| formula | symmetry | system | functional | remark | result | observed |
|---|---|---|---|---|---|---|
| zinc tin selenide (Zn2SnSe4) | I-4, tetragonal | - | PBEsol | - | conduction-band effective mass 0.10 m_0 | - |
| NaYPo2 | R-3m, rhombohedral | - | PET-MAD-S 1.6 (machine-learned potential) | without LO-TO splitting | highest optical phonon frequency at Γ 170 1/cm | - |
| cesium yttrium scandium sulfide (Cs2YScS4) | P-3m1, trigonal | - | SevenNet-l3i5 (machine-learned potential) | - | enthalpy of formation -1.76 eV/atom | - |
| Pt-Ni-Al compound Pt2NiAl4 | R-3m, rhombohedral | - | PET-OMat-S (machine-learned potential) | without LO-TO splitting | highest optical phonon frequency at Γ 329 1/cm | - |
| Fe-Ga-Al compound Fe4GaAl5 | P4/mmm, tetragonal | no spin | LDA | - | DOS near E_F (about ±0.4 eV) 0.932 states/eV per atom | - |
| Mg-La-Sc compound Mg3LaSc2 | P4/mmm, tetragonal | - | HSE06 | - | theoretical E_g 0.00 eV | - |
| indium telluride (In7Te10) | R32, rhombohedral | at 3 GPa | CAM-B3LYP | - | theoretical E_g 4.24 eV | - |
| C5H10N2O5 | C2/c | at 1.5 GPa | r²SCAN+D3(BJ) | - | conduction-band effective mass 4.92 m_0 | - |
| zircon-type YbAsO4 | - | - | HSE06 | - | lattice parameter along the a axis 6.952 angstrom; cell length c 6.222 angstrom; crystallographic density D_x 6.891 g/cm3; avg. NN distance r_NN 1.781 angstrom; min. Yb–1NN distance 2.248 angstrom; longest Yb–X distance (X = first-shell neighbor) 2.372 angstrom | a = 6.971, c = 6.24 Å (diffraction) |
| strontium oxide (SrO2) | Pnma, orthorhombic | - | PBEsol | doubtful: the result may have an error that comes from the set-up or the analysis | directionally averaged hole effective mass (harmonic mean) 1.944 m_0 | - |
| La2Ni2In | P4/mbm | +3.6% biaxial strain in the (100) plane | r2SCAN | - | volume 23.2 Å3/atom | - |
| Ta-V-Fe compound Ta4VFe5 | P4/mmm, tetragonal | - | MACE-MPA-0 (machine-learned potential) | - | Hill-averaged shear modulus G_H 62.43 GPa; Hill Young's modulus E_H 169.0 GPa; single-crystal elastic constant C11 258.1 GPa; single-crystal elastic constant C12 157.6 GPa; single-crystal elastic constant C13 162.7 GPa; single-crystal elastic constant C33 251.8 GPa | - |
| Cs2Rb2AgAuP2 | C2 | - | HSE06 | - | lattice parameter along the a axis 7.870 angstrom; lattice parameter b 10.68 angstrom; cell length c 6.436 angstrom; crystallographic density D_x 4.932 g/cm3; avg. NN distance r_NN 3.001 angstrom; lattice angle β of the conventional cell 90.26 ° | - |
| MgZr3Ir2NiZn2 | Amm2, orthorhombic | - | PBEsol | - | frequency of the lowest Γ-point optical mode (negative values denote imaginary frequencies) 101.8 1/cm | - |
| chromium palladium telluride (Cr2PdTe6) | P-31m, trigonal | +1% uniaxial strain along [11-20] | HSE06 | - | maximum site-projected spin moment 3.163 μB | - |
| Ba2AgSbO6 | I4/m, tetragonal | -2.4% uniaxial strain along [001] | r2SCAN | - | conduction-band effective mass 2.03 m_0 | - |